Simulation summary

r2SCAN run on MgTiO3 (R3m) (remark: without LO-TO splitting) finished: highest phonon wavenumber at q = 0 (without LO–TO splitting) = 736 1/cm [measured: MgTiO3 (R-3): highest zone-centre phonon 714 cm⁻¹ (powder, 293 K, Raman spectroscopy)]
PET-MAD-S 1.6 (machine-learned potential) run on Ba3SrNb2O9 (P-3m1), +1.5% (0001) biaxial strain finished: volume per atom = 15.8 Å^3/atom [measured: unstrained Ba3SrNb2O9 (P63/mmc): volume 16.33 Å³/atom (diffraction)]
PBEsol run on TiWN2 (R-3m) finished: average DOS within approximately ±0.2 eV of the Fermi level = 0.541 states/eV per atom
MACE-MPA-0 (machine-learned potential) run on ScIn3O6 (P-3m1) finished: polycrystalline shear modulus in the Voigt-Reuss-Hill approximation = 49.91 GPa, E_VRH = 134.5 GPa, second-order elastic constant C11 = 229.9 GPa, second-order elastic constant C12 = 160.1 GPa, second-order elastic constant C13 = 92.50 GPa, second-order elastic constant C33 = 197.3 GPa
LDA run on HfTiNbN3 (P3m1) finished: formation energy from the elements = -1.94 eV/atom
PBEsol run on ordered Cd0.75Hg0.25Se (Pm) finished: length of lattice vector a = 7.047 angstrom, lattice parameter b = 4.319 angstrom, lattice parameter c = 7.469 angstrom, calculated density = 6.235 g/cm^3, average nearest-neighbor distance ⟨dNN⟩ = 2.639 angstrom, conventional unit-cell parameter β = 90.00 degrees
PBEsol run on CaBrCl (P2/m), +1.2% (001) biaxial strain finished: longest Br–X distance (X = first-shell neighbor) = 2.886 angstrom, strain component in the direction normal to (001) = -1.835 %
SevenNet-l3i5 (machine-learned potential) run on α-quartz SiO2 (P3221) finished: bulk modulus K = 31 GPa [measured: bulk modulus 36.6 GPa (quartz)]
PBEsol run on ordered Si0.1Ge0.9 (Imm2) (remark: doubtful: the gap is so narrow that the bands may be inverted) finished: conduction-band effective mass = 0.11 m_e
MS2 run on cubic PbTiO3 (Pm-3m), Pmmm prior to relaxation finished: formation energy from the elements = -2.33 eV/atom [measured: PbTiO3 (P4mm): formation enthalpy -1191 kJ/mol (single crystal, 298 K, Knudsen effusion mass spectrometry with DSC heat capacities)]
PBE+U run on NiZnTi2O6 (R3), ε_[1-100] = -3%, uniaxial finished: largest on-site spin moment = 1.782 μ_B
PBEsol run on cubic CsLiMoO4 finished: lowest optical phonon frequency at Γ (imaginary shown as negative) = -82.03 1/cm, ε∞ (isotropic average) = 2.573, mean long-wavelength refractive index = 1.604, optical anisotropy Δn (ne − no) = 0.000 [measured: electronic permittivity 2.47 (from refractive indices by prism coupling, on a single crystal)]
PET-OMAD-S (machine-learned potential) run on ScPO4 (I-4), +2.4% biaxial strain in the (001) plane, other dimensions held finished: lowest optical phonon frequency at Γ (imaginary shown as negative) = 115.1 1/cm
LDA run on GeZrO3 (I4/m) finished: conduction-band effective mass = 0.45 m_e
PBE+D3(BJ) run on WS2 (P63/mmc), +3.6% biaxial strain in the (0001) plane finished: calculated Eg (direct) = 1.409 eV [measured: unstrained WS2 (P63/mmc): smallest direct gap 2.0 eV (300 K, A exciton transition energy, exciton binding not added)]
PBEsol+SOC run on LiYAgP2 (Pmmm) (remark: doubtful: it includes the strain energy of another functional's geometry) finished: formation energy from the elements = -0.75 eV/atom